Simulation summary

Task: estimate the PBE result for holmium manganese carbide (Ho3Mn11C4) (Cmmm).
Answer: volume 12 Å³/atom

Task: estimate the PET-OMat-S (machine-learned potential) result for yttrium aluminum nitride (YAlN2) (P3m1).
Answer: volume 14 Å³/atom

Task: estimate the optB86b-vdW result for the Cu-Al compound CuAl5 (P-3m1) (uniaxial strain ε = -1.5% along [0001]).
Answer: volume 15 Å³/atom

Task: estimate the PBE result for ordered Sr0.5Ba0.5ZrO3 (Pmm2).
Answer: volume 15 Å³/atom

Q: What does PET-OMat-S (machine-learned potential) give for cuprite Cu2O (uniaxial strain ε = -1.5% along [111])?
A: The volume is 13 Å³/atom.
As measured, unstrained Cu2O (Pn-3m) has a volume of 12.96 Å³/atom (diffraction).

Task: estimate the r2SCAN result for CsCl-type RuTi.
Answer: volume 14 Å³/atom
As measured, RuTi (Pm-3m) has a volume of 14.42 Å³/atom (diffraction).

Q: What does r2SCAN give for ordered Al0.75In0.25N (Amm2) (Imm2-ordered)?
A: The volume is 12 Å³/atom.

Q: What does optB88-vdW give for Mg4As2S (P4/mmm)?
A: The volume is 23 Å³/atom.

Task: estimate the PET-MAD-S 1.6 (machine-learned potential) result for SnTe2 (Fd-3m).
Answer: volume 34 Å³/atom

Q: What does MACE-MPA-0 (machine-learned potential) give for lithium zinc oxide (Li2ZnO4) (I41/amd) (remark: doubtful)?
A: The volume is 11 Å³/atom.

Q: What does PBEsol give for BaHgAsF (P4/nmm)?
A: The volume is 23 Å³/atom.

Q: What does PBE give for bcc Fe (Im-3m)?
A: The volume is 11 Å³/atom.
In experiments on it, the volume is 11.73 Å³/atom (diffraction).

Q: What does r²SCAN+rVV10 give for PtSiCSn (R3m) (at 4 GPa)?
A: The volume is 15 Å³/atom.

Task: estimate the PET-OMat-S (machine-learned potential) result for ordered Hf0.25Zr0.75O2 (P-4m2) (+0.5% equibiaxial strain in (001)).
Answer: volume 12 Å³/atom

Task: estimate the PBEsol result for ordered PbZr0.5Ti0.5O3 (P4mm) (+1.6% equibiaxial strain in (001)).
Answer: volume 14 Å³/atom

Q: What does PET-OMat-S+D3(BJ) (machine-learned potential) give for hafnium platinum silicide (HfPtSi) (Pnma) (uniaxial strain ε = -3% along [001])?
A: The volume is 16 Å³/atom.
Measurements on unstrained HfPtSi (Pnma) find a volume of 15.91 Å³/atom (diffraction).